DFT results

When SiO2 (P3221) is measured, the volume is 13.03 Å³/atom (diffraction). Within non-SCC DFTB (tight binding), SiO<sub>2</sub> [I4/mmm] is found to have a volume of 16.7 Å³/atom.
ZrTiNbN<sub>3</sub> [Imm2] (-2.25% strain applied along the [100] axis) was studied in DFT-r2SCAN, where its density of states within about 0.2 eV of the Fermi level equals 0.394 states/eV per atom.
Within DFT-r2SCAN, Sn2TiMo2S10 [P-3m1] (remark: doubtful: it includes the strain energy of another functional's geometry) is found to have a formation energy of -0.71 eV/atom.
Na<sub>2</sub>Mn<sub>2</sub>AsSb [P4mm] (+2.4% strain applied along the [110] axis) was studied in DFT-PBE, where its calculated band gap equals 0.22 eV.
InAl<sub>3</sub>P<sub>2</sub>As<sub>2</sub> [Pmm2] was studied in GFN1-xTB (tight binding), where its volume equals 22.7 Å³/atom.
Within PET-MAD-S 1.6 (machine-learned potential), Cd5S3Se2 [R3m] (+3% biaxial strain in the (0001) plane) is found to have an energy relative to the unstrained cell of 13.28 meV/atom and a mean in-plane stress, positive in tension of 2.621 GPa.
1T-PdSe<sub>2</sub> was studied in r²SCAN+rVV10, where its density of states within about 0.2 eV of the Fermi level equals 0.382 states/eV per atom and its mean Fermi velocity equals 5.357 10⁵ m/s.
LiSbS2 [C2/c] (+1.6% uniaxial strain along [010]) was studied in DFT (LDA), where its volume equals 19.4 Å³/atom.
Within PET-OMAD-S (machine-learned potential), In<sub>4</sub>Se<sub>3</sub> [Pnnm] (under biaxial strain of +2.4% in the (001) plane) is found to have a volume of 27.8 Å³/atom.
Ge2Y2Te5 [P-3m1] was studied in RPBE, where its mean electron effective mass equals 0.53 m_e.
Within DFT-PBEsol, GaAl<sub>6</sub>P<sub>7</sub> [Cm] (under biaxial strain of -1% in the (010) plane) is found to have a hole mass (harmonic mean over directions) of 0.338 m_e, an energy relative to the unstrained cell of 2.254 meV/atom and a mean in-plane stress, positive in tension of -1.757 GPa.
HgCd<sub>2</sub>S<sub>2</sub>Se [P3m1] was studied in DFT-PBE, where its volume equals 27.6 Å³/atom.
YInN<sub>2</sub> [R-3m] (at p = 1.5 GPa) was studied in DFT-PBE, where its calculated smallest direct gap equals 1.722 eV.
Within DFT-PBEsol, 14H-SiC [P3m1] (-0.8% uniaxial strain along [11-20]) is found to have an energy relative to the unstrained cell of 0.984 meV/atom and a uniaxial stress, positive in tension of -3.779 GPa.
Within DFT (LDA), a two-dimensional structure of GaSe (+0.5% uniaxial strain along the shortest lattice vector) is found to have a lowest optical phonon at the zone centre (negative if imaginary) of 54.22 cm⁻¹.
Within DFT-PBE, In<sub>2</sub>AlN<sub>3</sub> [P3m1] (under biaxial strain of -2% in the (0001) plane) (remark: doubtful: the gap is so narrow that the bands may be inverted) is found to have a hole mass (harmonic mean over directions) of 0.174 m_e.